hybrid DFT (HSE06) predicts that CrPtF6 (P-1, No. 2) (↑↓↑↓ spin stacking of (100) planes) has a calculated energy gap of 2.7 eV.
PBEsol+DMFT predicts that Co2PtCu2 (R-3m, No. 166) has a largest local d moment surviving at long times in the paramagnet of 1.259 Bohr magnetons, a largest unscreened (instantaneous) d-shell local moment of 1.754 Bohr magnetons and an effective mass enhancement of 3.374.
DFT (r2SCAN) predicts that Ca4Sn2S3O5 (Pm, No. 6) ((001) plane strained biaxially by +0.5%) has a strain energy Es of 0.327 meV atom⁻¹ and a ⟨σ∥⟩ (tension positive) of 0.769 GPa.
DFT (r2SCAN) gives LiAgPb2S3 (Cm, No. 8) (constrained to the NaLiPb2S3 lattice) a directional harmonic mean hole mass ⟨1/mh*⟩⁻¹ of 0.855 m_0, a Hill shear modulus of 14.01 GPa, an E_Hill of 34.64 GPa, a Poisson's ratio from the Hill-averaged bulk and shear moduli of 0.236 and a polycrystalline longitudinal sound velocity of 2.671 km s⁻¹.
SevenNet-l3i5 (machine-learned potential) gives Hf3WCo2Ge3 (Amm2, No. 38) a V/N of 16 A^3/atom.
DFT (PBEsol) predicts that full-Heusler Ni2MnAl has a total magnetic moment per atom of 1.0 μB per atom.
MVS gives BeCdHgSe3 (P3m1, No. 156) ((0001) plane strained biaxially by -0.5%) a conduction-band effective mass of 0.16 m_0.
DFT (r2SCAN) predicts that Nb5Mo (Cmmm) has a mean density of states in a window of roughly ±0.2 eV centred on EF of 1.214 states/eV per atom.
In experiments on ZrO2 (monoclinic, P21/c), the smallest direct gap is 5.3 eV (electron energy loss spectroscopy). DFT (LDA) gives ZrO2 (Pca21, No. 29) a calculated minimum vertical band gap of 3.955 eV.
DFT (r2SCAN) gives Cd2Mg4S3Se3 (P3m1, No. 156) a formation energy per atom of -1.3 eV atom⁻¹.
vdW-DF predicts that SrHg2InBi (C2/m) (+2% biaxial strain in the (010) plane) (remark: doubtful) has a strain energy Es of 3.173 meV atom⁻¹.
WC gives Ni4Ga3Ge (R3, No. 146) a mean density of states in a window of roughly ±0.2 eV centred on EF of 0.250 states/eV per atom.